Calculated properties

ZrO2 in P42/nmc by PBE (remark: doubtful: it includes the strain energy of another functional's geometry) -> ΔHf -3.41 eV per atom; vs measured: ZrO2 (phase not stated): formation enthalpy = -1101.3 kJ/mol, or -3.8047 eV/atom (298 K)
hexagonal PtPb by PBE -> ΔHf -0.21 eV per atom; vs measured: formation enthalpy = -69.39 kJ/mol (high-temperature direct synthesis calorimetry)
trigonal Sr5Ta2Nb2O15 in P-3m1 by SevenNet-l3i5+D3(BJ) (machine-learned potential) -> ΔHf -3.02 eV per atom
tetragonal TiTaRu2 in P4/mmm by PET-OMat-S (machine-learned potential) -> ΔHf -0.53 eV per atom
cubic MnFe3 in Pm-3m by PET-OMat-S (machine-learned potential) -> ΔHf 0.06 eV per atom
GeBi2Se4 in R3m, sheet, 1 layer by r²SCAN+rVV10 -> ΔHf -0.29 eV per atom
Si2CSn in Cm by LAK (remark: doubtful: it includes the strain energy of another functional's geometry) -> ΔHf 0.45 eV per atom
Ga4AlBi5 in Imm2 by PET-OMat-S (machine-learned potential) -> ΔHf 0.06 eV per atom
tetragonal GeO2 in P4_32_12 by r2SCAN -> ΔHf -1.75 eV per atom; vs measured: GeO2 (quartz type, P3121): formation enthalpy = -131.7 kcal/mol, or -1.904 eV/atom
VCrAs2 in Pmc21 by PET-OMat-S (machine-learned potential) -> ΔHf -0.32 eV per atom
6R-TaS2, 2D slab, layer count 1 by optB88-vdW (remark: doubtful: it includes the strain energy of another functional's geometry) -> ΔHf -1.19 eV per atom
WReMoS6, 2D slab by RPBE -> ΔHf -0.57 eV per atom
rhombohedral HfTaV4 in R-3m by PET-MAD-S 1.6 (machine-learned potential) -> ΔHf -0.03 eV per atom
tetragonal ordered PbS0.8Te0.2 in I4/m by PBE (remark: doubtful: it includes the strain energy of another functional's geometry) -> ΔHf -0.49 eV per atom
monoclinic ordered InSe0.5S0.5 in Cm by revPBE+D3(BJ) (remark: doubtful: it includes the strain energy of another functional's geometry) -> ΔHf -0.57 eV per atom
ScSbSe2Te in R3m, sheet, 1 layer by rev-vdW-DF2 -> ΔHf -0.86 eV per atom
monoclinic GeSi2N4 in Pm by PBE (remark: doubtful: it includes the strain energy of another functional's geometry) -> ΔHf -0.79 eV per atom
trigonal HfSeTe in P3m1, 2D slab, layer count 1 by MS2 (remark: doubtful: it includes the strain energy of another functional's geometry) -> ΔHf -1.09 eV per atom
Zr3C2 in R-3c by LDA (remark: doubtful: it includes the strain energy of another functional's geometry) -> ΔHf -0.69 eV per atom
rhombohedral In4P2AsSb in R3m by PBE -> ΔHf -0.17 eV per atom
tetragonal CuSnO2 in P4mm by MACE-MPA-0 (machine-learned potential) (remark: doubtful: it includes the strain energy of another functional's geometry) -> ΔHf -0.95 eV per atom
trigonal ordered PtS0.6Se1.4 in P3m1 by rev-vdW-DF2 -> ΔHf -0.39 eV per atom
Hf3Zr3SiC2N3 in Cm by PET-OMAD-S (machine-learned potential) -> ΔHf -1.28 eV per atom
monoclinic InGa2Al2AsSb4 in C2 by r2SCAN -> ΔHf -0.27 eV per atom
MgTiB4 in Immm by PET-MAD-S 1.6 (machine-learned potential) -> ΔHf -0.62 eV per atom
CsRbPtCl6 in F-43m by r2SCAN -> ΔHf -1.49 eV per atom
orthorhombic CoWP in Pnma by PBE -> ΔHf -0.45 eV per atom
monoclinic HfSiO4 in P2 by PBE (remark: doubtful: it includes the strain energy of another functional's geometry) -> ΔHf -3.05 eV per atom; vs measured: HfSiO4 (hafnon (zircon structure), I41/amd): formation enthalpy = -2050.6 kJ/mol (298 K, drop solution calorimetry)
tetragonal AlIn2GaP4 in P-42m by PBEsol -> ΔHf -0.33 eV per atom
orthorhombic ordered Si1.5Ge0.5C in Imm2 by PBEsol -> ΔHf 0.09 eV per atom
orthorhombic Al2ZrO5 in Cmcm by MACE-MPA-0 (machine-learned potential) -> ΔHf -3.24 eV per atom
orthorhombic K2ZrO3 in Pnma by MACE-MPA-0+D3(BJ) (machine-learned potential) -> ΔHf -2.65 eV per atom